Zn2Al2S5 (space group P21) / r²SCAN+rVV10 / volume: 20.4 Å³ per atom
Mg5Te4Se (space group I4/mmm) / r2SCAN / volume: 25.2 Å³ per atom
Al2(SeO4)3 (space group R-3) / r2SCAN / volume: 13.1 Å³ per atom
α-B2O3 (space group P3121) / r2SCAN / volume: 9.1 Å³ per atom [experimental value: volume 9.05 Å³/atom (diffraction)]
Sc6Ni2In (space group Immm) / r2SCAN / volume: 20.5 Å³ per atom
V3O7(OH) (space group P21/m) / r²SCAN+rVV10 / volume: 10.9 Å³ per atom
Ca3Mo2O7 (space group Cmc21) / r2SCAN / volume: 12.6 Å³ per atom
Ti3Se4 (space group Cmm2) / r2SCAN / volume: 20.6 Å³ per atom
W3CrB3 (space group Cmcm) / r2SCAN / volume: 10.5 Å³ per atom
Zn2Mo3O8 (space group P63mc) / HSE06 / volume: 10.9 Å³ per atom [experimental value: volume 11.00 Å³/atom (18 K, diffraction)]
Lu6Ni2Sn (space group Immm) / PBEsol / volume: 22.6 Å³ per atom [experimental value: volume 22.88 Å³/atom (diffraction)]
Cu3SbTe4 (space group I-42m) / r2SCAN / volume: 27.8 Å³ per atom
wurtzite-derived Zn3WN4 / r²SCANh / volume: 12.2 Å³ per atom
Lu2MnSe4 (space group Fd-3m) / r2SCAN / volume: 26.5 Å³ per atom
Ti5Fe3 (space group P4/mmm) / r2SCAN / volume: 13.7 Å³ per atom
ZnInAlS4 (space group I-4) / r2SCAN / volume: 22.7 Å³ per atom
Sr6Ga3O (space group Cmc21) / r2SCAN / volume: 34.9 Å³ per atom
Sr2(O2)F2 (space group C2/m) / r²SCAN+rVV10 / volume: 15.5 Å³ per atom
BaPd2In (space group Pmmn) / r2SCAN / volume: 25.9 Å³ per atom
Ag2I3Br (space group P21/m) / rev-vdW-DF2 / volume: 32.9 Å³ per atom
Ba2PbO3 (space group P21/c) / HSE06 / volume: 21.1 Å³ per atom
AgAsSe (space group Pnma) / r2SCAN / volume: 25.6 Å³ per atom
natrotantite (Na2Ta4O11) / r2SCAN / volume: 12.0 Å³ per atom [experimental value: volume 11.99 Å³/atom (diffraction)]
orthorhombic CaCl2 (space group Pnnm) / r2SCAN / volume: 28.1 Å³ per atom [experimental value: volume 28.09 Å³/atom (diffraction)]